DFT results

Task: estimate the GFN1-xTB (tight binding) result for Al4NP2As (space group Pmm2, no. 25).
Answer: lowest optical phonon at the zone centre (negative if imaginary) 74.63 cm⁻¹

Task: estimate the MACE-MPA-0 (machine-learned potential) result for CaYCo2Si (space group Imm2) (remark: doubtful: it relaxed to a cell whose proportions differ from the given one's by over 8%).
Answer: lowest optical phonon at the zone centre (negative if imaginary) 113.0 cm⁻¹

Q: What does r2SCAN+D3(BJ) give for C5H7N3O3 (space group P21/c, no. 14)?
A: The lowest optical phonon at the zone centre (negative if imaginary) is 30.88 cm⁻¹.

Q: What does DFT (PBEsol) give for α-boric oxide (space group P3121, no. 152) (starting from the P3121 structure)?
A: The lowest optical phonon at the zone centre (negative if imaginary) is 112.2 cm⁻¹, the mean electronic relative permittivity is 2.894, the long-wavelength refractive index (mean over directions) is 1.701 and the birefringence (extraordinary less ordinary index) is -0.018.
Experimentally, it has a refractive index of 1.648 (hexagonal, at 589 nm, only one index listed) and a size of the birefringence of 0.033 (hexagonal).

Q: What does Stillinger-Weber (force field) give for ordered ZnSe0.8Te0.2 (space group P3m1, no. 156)?
A: The lowest optical phonon at the zone centre (negative if imaginary) is 20.94 cm⁻¹.

Task: estimate the EAM (force field) result for TaFe4Au (space group F-43m, no. 216).
Answer: lowest optical phonon at the zone centre (negative if imaginary) 114.4 cm⁻¹

Q: What does HSE06+D3(BJ) give for C2H2N2S2 (space group Pbca, no. 61) (at 3 GPa)?
A: The lowest optical phonon at the zone centre (negative if imaginary) is 39.88 cm⁻¹.

Task: estimate the PET-OMat-S (machine-learned potential) result for SrNi2Ga5 (space group Immm, no. 71).
Answer: lowest optical phonon at the zone centre (negative if imaginary) 58.21 cm⁻¹

Task: estimate the PET-OMat-S (machine-learned potential) result for Hg3Mg4S3Te4 (space group R3m).
Answer: lowest optical phonon at the zone centre (negative if imaginary) 16.02 cm⁻¹

Q: What does MACE-MPA-0 (machine-learned potential) give for Cu2In2SnSb (space group R3m, no. 160)?
A: The lowest optical phonon at the zone centre (negative if imaginary) is 45.17 cm⁻¹.

Q: What does PET-OMat-S (machine-learned potential) give for BaSn2O5 (space group C2/m, no. 12)?
A: The lowest optical phonon at the zone centre (negative if imaginary) is -48.57 cm⁻¹.

Q: What does r2SCAN meta-GGA give for Cu3ClI2 (space group Imm2, no. 44)?
A: The lowest optical phonon at the zone centre (negative if imaginary) is 40.43 cm⁻¹.

Q: What does EAM (force field) give for MoFe2Pt3 (space group P4/mmm, no. 123)?
A: The lowest optical phonon at the zone centre (negative if imaginary) is 54.87 cm⁻¹.

Task: estimate the PET-OMAD-S (machine-learned potential) result for ordered In1.5Al0.5NSb (space group Pmm2, no. 25).
Answer: lowest optical phonon at the zone centre (negative if imaginary) -215.3 cm⁻¹

Task: estimate the DFT (PBEsol) result for B3AlP4 (space group Amm2, no. 38).
Answer: lowest optical phonon at the zone centre (negative if imaginary) 92.63 cm⁻¹

Task: estimate the r2SCAN meta-GGA result for Gd3Si7 (space group Cmmm, no. 65).
Answer: lowest optical phonon at the zone centre (negative if imaginary) -107.5 cm⁻¹

Task: estimate the SevenNet-0 (machine-learned potential) result for UAl3 (space group Pm-3m) (+2.25% uniaxial strain along [001]) (remark: not the ground state).
Answer: lowest optical phonon at the zone centre (negative if imaginary) 115.6 cm⁻¹

Task: estimate the PET-OMAD-S (machine-learned potential) result for HfNbCSb (space group P-3m1, no. 164).
Answer: lowest optical phonon at the zone centre (negative if imaginary) 67.78 cm⁻¹

Task: estimate the r2SCAN+D3(BJ) result for C12H11Cl3CoN6 (space group P-1) (at 1 GPa).
Answer: lowest optical phonon at the zone centre (negative if imaginary) 19.33 cm⁻¹

Task: estimate the SevenNet-0 (machine-learned potential) result for Ti3GeO (space group Pm-3m).
Answer: lowest optical phonon at the zone centre (negative if imaginary) 130.1 cm⁻¹

Task: estimate the r2SCAN meta-GGA result for RbLiPtF6 (space group P312).
Answer: lowest optical phonon at the zone centre (negative if imaginary) 62.03 cm⁻¹

Task: estimate the SevenNet-l3i5 (machine-learned potential) result for In2Al4As5P (space group P3m1, no. 156).
Answer: lowest optical phonon at the zone centre (negative if imaginary) 34.04 cm⁻¹

Q: What does MACE-MPA-0 (machine-learned potential) give for YOs2GeP (space group I4mm, no. 107)?
A: The lowest optical phonon at the zone centre (negative if imaginary) is 77.50 cm⁻¹.

Q: What does PET-MAD-S 1.6 (machine-learned potential) give for Ba2IrRhSb2F2 (space group P-4m2, no. 115)?
A: The lowest optical phonon at the zone centre (negative if imaginary) is 58.86 cm⁻¹.

Task: estimate the AM05 result for Ta2Pb (space group I4/mmm, no. 139).
Answer: lowest optical phonon at the zone centre (negative if imaginary) 119.9 cm⁻¹

Task: estimate the PET-MAD-S 1.6 (machine-learned potential) result for SnGe5S2Se4 (space group C2/m, no. 12).
Answer: lowest optical phonon at the zone centre (negative if imaginary) -76.72 cm⁻¹

Q: What does DFT (PBEsol) give for rutile GeO2 (space group P42/mnm) (+1% uniaxial strain along [100])?
A: The lowest optical phonon at the zone centre (negative if imaginary) is 154.0 cm⁻¹, the mean electronic relative permittivity is 4.415 and the long-wavelength refractive index (mean over directions) is 2.101.
As measured, unstrained GeO2 (P42/mnm) has an electronic permittivity of 4.4 (along c). As measured, unstrained GeO2 (tetragonal, rutile, P42/mnm) has a refractive index of 2.05.

Q: What does HSE06+D3(BJ) give for C5H5NO3S (space group P21/c) (at 6 GPa)?
A: The lowest optical phonon at the zone centre (negative if imaginary) is 37.33 cm⁻¹.

Task: estimate the rev-vdW-DF2 result for Ca2CN2H2 (space group P-3m1, no. 164).
Answer: lowest optical phonon at the zone centre (negative if imaginary) 93.56 cm⁻¹

Task: estimate the PET-OMAD-S (machine-learned potential) result for Pb4MgSe4Te (space group R3m).
Answer: lowest optical phonon at the zone centre (negative if imaginary) 31.33 cm⁻¹

Q: What does MACE-MPA-0 (machine-learned potential) give for HgVC4N4S4 (space group I-4, no. 82) (remark: doubtful: it relaxed to a cell whose proportions differ from the given one's by over 8%)?
A: The lowest optical phonon at the zone centre (negative if imaginary) is 26.44 cm⁻¹.

Q: What does DFT (PBEsol) give for Mn2HgS2Te (space group Imm2, no. 44) (remark: not the ground state)?
A: The lowest optical phonon at the zone centre (negative if imaginary) is 33.85 cm⁻¹.